DFT results

DFT (PBEsol) gives SrCaSi in Pnma, No. 62 ((001)-plane biaxial strain: +2%, cell clamped out of plane) a theoretical lowest direct bandgap of 0.446 eV. HSE06@PBE gives SnGeO4 in Pmn2_1, No. 31 (under biaxial strain of +1% in the (010) plane) a theoretical lowest direct bandgap of 2.218 eV. DFT (PBE) gives WMo3Se6Te2 in P3m1, No. 156 a theoretical lowest direct bandgap of 1.033 eV. HSE06@PBE predicts that a 2D form of indium monotelluride (InTe) (at the lattice parameters of InSe) has a theoretical lowest direct bandgap of 2.515 eV. HSE06@PBE predicts that In2GaAl3P6 in Cm, No. 8 (at the lattice parameters of In2GaAl3As6) has a theoretical lowest direct bandgap of 1.519 eV. DFT (PBE) gives CaPbO2 in Pmma, No. 51 a theoretical lowest direct bandgap of 1.376 eV. DFT (PBEsol) gives Cd3Zn3S5Se in P3m1, No. 156 (+1% uniaxial strain parallel to [11-20]) a theoretical lowest direct bandgap of 1.101 eV. HSE06@PBE gives AgNCO in R3m, No. 160 a theoretical lowest direct bandgap of 3.250 eV. PBE+D3(BJ) predicts that MgZn2O3 in Cmc2_1, No. 36 has a theoretical lowest direct bandgap of 1.521 eV. In experiments on MgZn2O3 (alloy, P63mc), the band gap is 3.99 eV (film, optical transmission). HSE06+D3(BJ) predicts that a sheet of PbSe has a theoretical lowest direct bandgap of 2.663 eV. DFT-LDA gives In4Al2As5Sb in Cm, No. 8 (under biaxial strain of -2% in the (100) plane) (remark: doubtful: the gap is so narrow that the bands may be crossed or inverted) a theoretical lowest direct bandgap of 0.016 eV. HSE06@PBE gives CdZnSSe in P3m1, No. 156 ((0001)-plane biaxial strain: +2%, cell clamped out of plane) a theoretical lowest direct bandgap of 1.408 eV. Experiment gives Cd0.5Zn0.5S0.5Se0.5 (wurtzite, P63mc) a band gap of 2.43 eV (film, 300 K, optical transmission). HSE06@PBE predicts that W4SSe7 in Pm, No. 6 (under biaxial strain of +1% in the (001) plane) has a theoretical lowest direct bandgap of 1.606 eV. AM05+U gives CuGaSSe in Cc, No. 9 (under biaxial strain of +1.2% in the (100) plane) a theoretical lowest direct bandgap of 1.078 eV. As measured, unstrained CuGaSSe (I-42d) has an optical gap of 1.92 eV (absorption). DFT (PBE) gives PbTiO2S in P4/mmm, No. 123 a theoretical lowest direct bandgap of 0.308 eV. optB88-vdW predicts that SnO in Cmc21 (at 1.5 GPa) has a theoretical lowest direct bandgap of 1.513 eV. Experimentally, SnO (P4/nmm) at ambient pressure has a smallest direct gap of 2.27 eV.